Calculated properties

Task: estimate the PET-OMAD-S (machine-learned potential) result for Sn$_2$CaSb$_2$ in P$\bar{3}$m1.
Answer: wavenumber of the lowest-lying optical phonon at the Brillouin zone centre (negative if imaginary) 49.89 1/cm

Q: What does PET-OMat-S (machine-learned potential) give for VPbN$_2$ in R$\bar{3}$m (4 GPa)?
A: The volume is 13 A^3/atom.

Q: What does PBE+D3 give for ordered ZnS$_{0.5}$Se$_{0.5}$ in P3m1 ((0001)-plane biaxial strain: -1.5%)?
A: The reciprocal of the direction-averaged inverse hole effective mass is 0.322 m_e.

Q: What does DFT-PBE give for Fe5Co2PdNi2 in P4/mmm (-1.5% uniaxial strain along [001])?
A: The unit cell dimension a is 2.993 angstrom, the c lattice constant is 13.35 angstrom, the density is 8.624 g/cm^3, the ⟨d$_{NN}$⟩ is 2.480 angstrom, the shortest Ni–neighbor distance in the first coordination shell is 2.466 angstrom and the first-shell Ni bond distance (max.) is 2.595 angstrom.

Task: estimate the DFT-PBEsol result for NbHfO4 in P-4m2 (+3.6% uniaxial strain along [001]).
Answer: unit cell dimension a 3.528 angstrom, c lattice constant 5.219 angstrom, density 8.573 g/cm^3, ⟨d$_{NN}$⟩ 2.033 angstrom, shortest O–neighbor distance in the first coordination shell 2.022 angstrom and first-shell O bond distance (max.) 2.651 angstrom

Task: estimate the DFT-PBEsol result for SrTiO$_3$ (strontium titanium oxide) in R3m (same cell size and shape as BaTiO$_3$).
Answer: calculated E$_g$ (direct) 3.353 eV
In the lab, unstrained SrTiO3 (cubic perovskite) shows a smallest direct gap of 3.75 eV (Γ-Γ).

Task: estimate the MACE-MPA-0 (machine-learned potential) result for Ba$_2$PNbO$_6$ in P4/mmm (remark: doubtful: it relaxed to a cell whose proportions differ from the given one's by over 8%).
Answer: bulk modulus B 111 GPa

Task: estimate the DFT-PBE result for Ru$_2$LaNaO$_6$ in Amm2.
Answer: volume 12 A^3/atom

Task: estimate the DFT-PBEsol result for V$_3$TiO$_8$ in P2/m (15 GPa).
Answer: net magnetization 0.2 μB per atom

Task: estimate the rSCAN result for InScY$_2$N$_4$ in Cm (remark: doubtful: it includes the strain energy of another functional's geometry).
Answer: ΔH$_f$ -1.5 eV per atom

Task: estimate the DFT-PBEsol result for CoRuPd$_2$Ge$_2$ in P$\bar{6}$m2 (remark: doubtful).
Answer: net magnetization 0.1 μB per atom

Task: estimate the rVV10 result for SnHfS4 in P3m1 (remark: doubtful: it includes the strain energy of another functional's geometry).
Answer: ΔH$_f$ -1.1 eV per atom

Task: estimate the DFT-PBEsol result for NbTaCs$_2$O$_6$ in Pmm2 (remark: without LO-TO splitting).
Answer: highest optical phonon frequency at Γ 866 1/cm

Task: estimate the DFT-r2SCAN result for Ti$_2$ZrPb$_3$O$_9$ in Cm.
Answer: ΔH$_f$ -2.6 eV per atom

Task: estimate the r2SCAN+D3(BJ) result for SiS2-type beryllium chloride.
Answer: reciprocal of the direction-averaged inverse hole effective mass 2.907 m_e

Q: What does PBE+D4 give for ordered In$_{0.5}$Ga$_{0.5}$Se in R3m?
A: The volume is 27 A^3/atom.

Q: What does revTPSS give for rhombohedral antimony in R$\bar{3}$m (1.5 GPa)?
A: The volume is 29 A^3/atom.
Experiment gives Sb (R-3m) at ambient pressure a volume of 30.14 Å³/atom (diffraction).

Task: estimate the DFT (LDA) result for a sheet of Cr3Se4.
Answer: DOS near E$_F$ (about ±0.2 eV) 0.479 states/eV per atom, spin polarization around the Fermi energy 85.28 % and maximum site-projected spin moment 3.825 Bohr magnetons

Q: What does DFT-PBE give for Cr2WNbN2 in P4/nmm (P4/nmm order with 0% unlike pairs)?
A: The ΔH$_f$ is -0.4 eV per atom.

Task: estimate the PET-OMat-S (machine-learned potential) result for CoFeBaAs$_2$ in I$\bar{4}$m2 ((001)-plane biaxial strain: +1%).
Answer: E$_{strain}$ 1.534 meV per atom and avg. in-plane stress (+ = tension) 1.320 GPa

Task: estimate the r2SCAN+rVV10 result for PbSnO2 in P4mm (+1.2% biaxial strain in the (001) plane).
Answer: volume 18 A^3/atom

Task: estimate the MACE-MPA-0+D3(BJ) (machine-learned potential) result for ScGaAl2O6 in R3.
Answer: ΔH$_f$ -3.1 eV per atom

Task: estimate the DFT-PBE result for NiRuSi$_4$ in P4/mmm ((110)-plane biaxial strain: +1.5%).
Answer: volume 14 A^3/atom

Q: What does rSCAN give for chlorargyrite (silver(I) chloride) (initial symmetry P21/m)?
A: The calculated band gap E$_g$ is 1.4 eV.
Experimentally, AgCl (Fm-3m) has a band gap of 3.25 eV (4.2 K, optical absorption).

Task: estimate the non-SCC DFTB+LJ (tight binding) result for c-boron nitride.
Answer: calculated band gap E$_g$ 9.6 eV
Experiment gives BN (F-43m) a band gap of 6.4 eV (zincblende, 300 K).

Task: estimate the DFT-PBEsol result for Cd2MnSeTe2 in Imm2 (-3% biaxial strain in the (001) plane, other dimensions held).
Answer: calculated band gap E$_g$ 0.3 eV

Task: estimate the DFT (LDA) result for Sn$_6$SSe$_3$Te$_2$ in C2/m.
Answer: volume 27 A^3/atom

Q: What does DFT-PBEsol give for Zr$_3$Pb$_2$CaO$_9$ in P4mm ((001)-plane biaxial strain: -1.5%)?
A: The unit cell dimension a is 4.027 angstrom, the c lattice constant is 13.09 angstrom, the density is 6.824 g/cm^3, the ⟨d$_{NN}$⟩ is 2.103 angstrom, the shortest Ca–neighbor distance in the first coordination shell is 2.378 angstrom and the first-shell Ca bond distance (max.) is 2.378 angstrom.

Q: What does revPBE+D3(BJ) give for PbCaO$_2$ in Pmma?
A: The volume is 16 A^3/atom.

Q: What does EAM (force field) give for Cu$_5$Ni in C2/m ((001)-plane biaxial strain: +2%)?
A: The volume is 12 A^3/atom.

Task: estimate the DFT-PBEsol result for AgRbCsAsCl$_6$ in F$\bar{4}$3m.
Answer: calculated band gap E$_g$ 1.0 eV

Task: estimate the DFT-PBE result for Ge$_2$NBr in Pmn2$_1$ (same cell size and shape as Ge$_2$NCl).
Answer: reciprocal of the direction-averaged inverse hole effective mass 0.688 m_e